At the MVS level, Cu3AsSe4 (P-43m) (-3% uniaxial strain along [001]) shows a D(E) averaged from about 0.2 eV below to about 0.2 eV above E_F of 0.302 states/eV per atom.
At the DFT (r2SCAN) level, BaNiO2 (Cmcm) ((100) in-plane biaxial strain of +2.4%, no out-of-plane cell relaxation) (remark: doubtful) shows a hole eff. mass (directional harmonic avg.) of 1.528 m₀.
Experiment gives LiLa2RuO6 (P21/c) an ordered moment of 2.2 μB (powder, for Ru, neutron diffraction). At the BLYP+SOC level, LiLa2RuO6 (C2/m) shows a largest on-site spin moment of 1.873 μ_B and a largest absolute orbital contribution to an atom's magnetic moment of 0.021 μ_B.
According to DFT (PBEsol), LuAlB2O6 (R-3) (+1.6% biaxial strain parallel to (0001)) has an average volume per atom of 10 Å³/atom.